Calculated properties

Sr4MgZnSb3As (space group Cm) was studied in PBEsol, where its volume per atom equals 31.0 Å^3/atom.
B1 strontium sulfide was studied in MACE-MPA-0 (machine-learned potential), where its volume per atom equals 27.8 Å^3/atom. Experiment gives it a volume of 27.27 Å³/atom (diffraction).
tetragonal tantalum phosphide (TaP) (space group I4$_{1}$md, no. 109) was studied in r2SCAN, where its volume per atom equals 15.8 Å^3/atom.
Within PBEsol, orthorhombic K$_{4}$PbSnZn$_{2}$ (space group Amm2, no. 38) is found to have a volume per atom of 34.8 Å^3/atom.
tetragonal GaLuNiSc (space group I4/mmm, no. 139) was studied in PBEsol, where its volume per atom equals 17.8 Å^3/atom.
hexagonal N$_{2}$PSnZr$_{4}$ (space group P$\bar{6}$m2, no. 187) was studied in r2SCAN+rVV10, where its volume per atom equals 16.2 Å^3/atom.
Within PBEsol, orthorhombic Ga$_{3}$Sr$_{2}$ (space group Cmcm, no. 63) is found to have a volume per atom of 27.1 Å^3/atom.
orthorhombic ordered Sr$_{0.5}$Ca$_{1.5}$Ge (space group Pmc2$_{1}$, no. 26) was studied in PET-OMat-S (machine-learned potential), where its volume per atom equals 29.7 Å^3/atom.
Within MACE-MPA-0 (machine-learned potential), tetragonal CoGeMg (space group P4/nmm, no. 129) is found to have a volume per atom of 15.7 Å^3/atom.
Within SevenNet-0 (machine-learned potential), orthorhombic Au$_{3}$Pt$_{5}$Ti (space group Imm2, no. 44) is found to have a volume per atom of 16.3 Å^3/atom.
Within EAM (force field), Ti4CoNiAl5 (space group Pm) (remark: doubtful: it relaxed to a cell whose proportions differ from the given one's by over 8%) is found to have a volume per atom of 16.6 Å^3/atom.
Within PBEsol, tetragonal BaO$_{2}$SSn (space group P4/mmm, no. 123) is found to have a volume per atom of 17.7 Å^3/atom.